Calculated properties

When K2UPuSe4 in P2/m is calculated with r2SCAN+rVV10, the mean Bader basin volume (K) is 21.5 Å³, the mean Bader basin volume (U) is 22.6 Å³, the mean Bader basin volume (Pu) is 22.2 Å³ and the mean Bader basin volume (Se) is 38.3 Å³.
We ran r²SCAN on CrRh4Ir in Cmmm, orthorhombic and found that its elastic constant (C44) is 199 GPa, its elastic constant (C55) is 212 GPa and its elastic constant (C66) is 198 GPa.
We ran HSE06 on CsPb3Br7 in C2/m, monoclinic and found that its calculated least direct gap is 3.40 eV, its calculated band gap with spin-orbit coupling is 2.81 eV and its calculated least direct gap with spin-orbit coupling is 2.85 eV.
When Na2BaFeV2O8 in C2/m, monoclinic is calculated with r2SCAN+U, the mean spins with what they induce (Fe) is 4 μB.
When Zr2Ti in Pnma, orthorhombic is calculated with r²SCAN, the absorption of a small sphere in water (400 to 700 nm) is 13 μm²/μm³ and the absorption of a small sphere in water (700 to 1350 nm) is 3.7 μm²/μm³.
We ran r2SCAN+U+rVV10 shifted to the HSE06 gap on K3CaMn2Br9 in P-3m1, trigonal and found that its onset of direct absorption at 1 per μm is 4.97 eV, its calculated onset above band gap is 0.13 eV, its onset of direct absorption at 10 per μm is 5.06 eV, its direct absorption at 589 nm is 0.00 per μm and its efficiency of an ideal solar cell 0.5 μm thick by direct absorption is 0.0 %.
When Mg2PdCuGe2 in Ibam, orthorhombic is calculated with r²SCAN, the unscreened plasma energy of free electrons is 5.39 eV, the least unscreened plasma energy over polarisations is 4.89 eV, the lowest plasmon is 2.48 eV, the width of clear window above plasmon is 0.00 eV, the plasmonic quality −ε1/ε2 at 633 nm is 1.1 and the sunlight absorbed by an opaque piece is 36 %.
When maricite-type sodium iron(II) phosphate is calculated with r2SCAN+U, the largest spin moment within a sphere is 3.41 μB, the mean spin splitting in the top 1 eV of filled states is 0.001 eV, the mean spin splitting in the bottom 1 eV of empty states is 0.007 eV and the best other order less best altermagnet is -0.3 meV per magnetic atom.
When InBr (indium monobromide) in I4_1/amd, tetragonal is calculated with HSE06, the calculated band gap is 1.35 eV. Experimentally, InBr (Cmcm) has a band gap of 2.13 eV (single crystal, 2 K, wavelength-modulated absorption).
We ran r²SCAN on MgGaAlGe in Pm, monoclinic and found that its field gradient Vzz (Mg) is -0.68 ×10²¹ V/m², its field gradient's asymmetry (Mg) is 0.39, its quadrupole coupling size (Mg) is 3.26 MHz, its highest NQR line (Mg) is 0.951 MHz, its field gradient Vzz (Ga) is -7.27 ×10²¹ V/m² and its field gradient's asymmetry (Ga) is 0.42.
We ran r²SCAN on YCo2CP in Cmcm, orthorhombic and found that its largest spin moment within a sphere is 0.47 μB.
When ruthenium-99 Mössbauer spectra of RuAsPo in P2_1/c, monoclinic is calculated with r²SCAN, the isomer shift against Ru metal (Ru) is -0.51 mm/s, the quadrupole coupling (Ru) is 0.32 mm/s, the field gradient Vzz (Ru) is 4.19 ×10²¹ V/m² and the field gradient's asymmetry (Ru) is 0.79.
We ran r²SCAN on CsBC4N4 in I41/a and found that its hole mass (in the ab plane) is 12 m_e and its hole mass (along c) is 21 m_e.
When RbBa2BiO in P4/mmm, tetragonal is calculated with r2SCAN+rVV10, the electron density of states mass is 0.26 m_e, the effective density of conduction states at 300 K is 3.3e+18 per cm³, the distance to the next conduction band is 0.68 eV, the hole mass is 0.31 m_e, the hole density of states mass is 0.52 m_e and the effective density of valence states at 300 K is 9.5e+18 per cm³.
When Cr2MnGeN in I4/mcm, tetragonal is calculated with r²SCAN, the field gradient Vzz (N) is 1.32 ×10²¹ V/m², the field gradient's asymmetry (N) is 0.00, the quadrupole coupling size (N) is 0.652 MHz and the highest NQR line (N) is 0.489 MHz.
When TiFe2Ir in F-43m, cubic is calculated with r²SCAN, the shear modulus is 83.2 GPa, the Young's modulus is 219 GPa, the Poisson ratio is 0.32, the density is 10.9 g/cm³, the hydrostatic bulk modulus is 200 GPa and the universal anisotropy index is 0.37.
We ran r²SCAN on BaZn2Al2 in I4/mmm, tetragonal and found that its formation energy is -0.28 eV/atom.
We ran r²SCAN on Ba2PdGaAl6 in R-3m and found that its interband ε2 (0.5 eV) is 40, its interband ε2 (0.75 eV) is 36, its interband ε2 (1 eV) is 24, its interband ε2 (1.25 eV) is 21, its interband ε2 (1.5 eV) is 25 and its interband ε2 (2 eV) is 28.
We ran r2SCAN+U on BaSrCrO4 in P2_1/m, monoclinic and found that its magnetic moment is 0.00 μB/atom.
We ran r2SCAN+rVV10 on C6H18Cl4MnN2 in P2_1/c, monoclinic and found that its hole density of states mass is 9.5 m_e, its effective density of valence states at 300 K is 7.4e+20 per cm³ and its distance to the next valence band of its spin is 0.29 eV.
When Y8Ge5Te in I-4, tetragonal is calculated with r²SCAN, the states at Fermi level with spin-orbit coupling is 0.55 per eV per atom.
We ran r²SCAN on RhSi4P4 in P1, triclinic and found that its elastic constant (C24) is 11.4 GPa, its elastic constant (C25) is 19.4 GPa, its elastic constant (C26) is 14.9 GPa, its elastic constant (C34) is 1.1 GPa, its elastic constant (C35) is 1.0 GPa and its elastic constant (C36) is -5.7 GPa.
We ran r²SCAN on YMg2Ni in Cmcm, orthorhombic and found that its unscreened plasma energy of free electrons is 3.50 eV, its least unscreened plasma energy over polarisations is 2.84 eV, its lowest plasmon is 12.47 eV, its plasmonic quality −ε1/ε2 at 633 nm is 0.25, its sunlight absorbed by an opaque piece is 35 % and its daylight through a 10 nm film is 21 %.
We ran r²SCAN on Y2Mg2Ni15 in R-3m, rhombohedral and found that its mean Bader charge (Y) is 1.72 e, its mean Bader charge (Mg) is 1.56 e and its mean Bader charge (Ni) is -0.44 e.
When YRu4P12 in Im-3 is calculated with r²SCAN, the colour CIELAB (L*) is 72, the colour CIELAB (a*) is 1, the colour CIELAB (b*) is 1 and the colour CIELAB (C*) is 1.
When Rb2NaNbOF5 in I4mm, tetragonal is calculated with r²SCAN, the electron density of states mass is 13 m_e, the effective density of conduction states at 300 K is 1.2e+21 per cm³, the distance to the next conduction band of its spin is 0.00 eV, the hole density of states mass is 30 m_e and the effective density of valence states at 300 K is 4.1e+21 per cm³.
When ZrTaCo in Fmmm, orthorhombic is calculated with r²SCAN, the formation energy is -0.14 eV/atom.
We ran r²SCAN on MgNi6Ga5 in Cmmm, orthorhombic and found that its resistivity times mean free path along worst axis is 9.62 ×10⁻¹⁶ Ω m².
When V2RhPt3 in Pmm2, orthorhombic is calculated with r²SCAN, the volume is 14.3 Å³/atom.
When CaGa2 in P6_3/mmc, hexagonal is calculated with r²SCAN, the field gradient Vzz (Ca) is 0.31 ×10²¹ V/m², the field gradient's asymmetry (Ca) is 0.00, the quadrupole coupling size (Ca) is 0.309 MHz, the highest NQR line (Ca) is 0.066 MHz, the field gradient Vzz (Ga) is 4.25 ×10²¹ V/m² and the field gradient's asymmetry (Ga) is 0.00.
We ran r2SCAN+rVV10 on C19H18OS in P-1 and found that its electrons per atom (filled shells, S 3p) is 3.9 and its band centre from the valence band top (filled shells, S 3p) is -3.47 eV.
When SrZnOSe in P6_3mc, hexagonal is calculated with r²SCAN, the distance to the next valence band is 0.00 eV.